Calculated properties

| compound | symmetry | measured | functional | result |
|---|---|---|---|---|
| triclinic U2CuLi3S6 | P-1, no. 2 | - | hybrid DFT (HSE06) | calculated lowest direct bandgap 2.19 eV |
| Cs2PbSn2S4 | C2/m | - | hybrid DFT (HSE06) | calculated lowest direct bandgap 1.40 eV; calculated SOC-corrected band gap 1.20 eV; calculated direct band gap with SOC 1.31 eV |
| Ce3Si6N11 | P4bm | - | hybrid DFT (HSE06) | calculated lowest direct bandgap 3.57 eV |
| ε-InSe | P-6m2, no. 187 | band gap 1.31 eV (4 K, near-band-edge photoluminescence peak) | hybrid DFT (HSE06) | calculated lowest direct bandgap 1.15 eV; calculated SOC-corrected band gap 1.13 eV |
| monoclinic C7H15NO4 | P21, no. 4 | - | hybrid DFT (HSE06) | calculated lowest direct bandgap 7.22 eV; calculated SOC-corrected band gap 7.22 eV |
| SnF2 | C2/m | - | r2SCAN+rVV10 | calculated lowest direct bandgap 3.71 eV; calculated SOC-corrected band gap 3.47 eV |
| MgHg3Br8 | R-3m | - | r2SCAN+rVV10 | calculated lowest direct bandgap 2.02 eV; calculated SOC-corrected band gap 1.92 eV |
| orthorhombic BaSi2 | - | band gap 1.3 eV; BaSi2 (Pnma): smallest direct gap 1.39 eV (film, 500 nm, 295 K, direct absorption edge from photocurrent spectrum) | hybrid DFT (HSE06) | calculated lowest direct bandgap 1.40 eV; calculated SOC-corrected band gap 1.28 eV |